Calculated properties

tetragonal MoO₄Sr was studied in DFT-PBEsol, where its longitudinal speed of sound equals 4.94 km/s, its transverse speed of sound equals 2.65 km/s and its Debye temperature equals 361 K. When it is measured, the longitudinal speed of sound is 5.106 km/s (298 K, Hill average from single-crystal elastic constants, ultrasonic pulse), the transverse speed of sound is 2.83 km/s (298 K, Hill average from single-crystal elastic constants, ultrasonic pulse) and the Debye temperature is 252 K (scheelite, from elastic constants).
Within PBE0, LiCrGe2O6 (space group P21/c) is found to have a spin moment of Cr of 2.40 μB. Experiment gives it an ordered moment of 2.33 μB (monoclinic pyroxene, low-temperature, powder, for Cr, neutron diffraction).
Within vdW-DF-cx, hexagonal B₂Ta is found to have an isotropic shear modulus of 202 GPa, an isotropic Young's modulus of 499 GPa, an isotropic Poisson's ratio of 0.234, an elastic constant C11 of 606 GPa, an elastic constant C12 of 144 GPa and an elastic constant C13 of 215 GPa. In experiments on it, the shear modulus is 228 GPa (powder) and the Young's modulus is 551 GPa.
Within B3LYP, filled skutterudite LaP₁₂Ru₄ is found to have a lattice constant a of 8.165 Å. Experiment gives it a = 8.06 Å (filled skutterudite, high-pressure synthesis).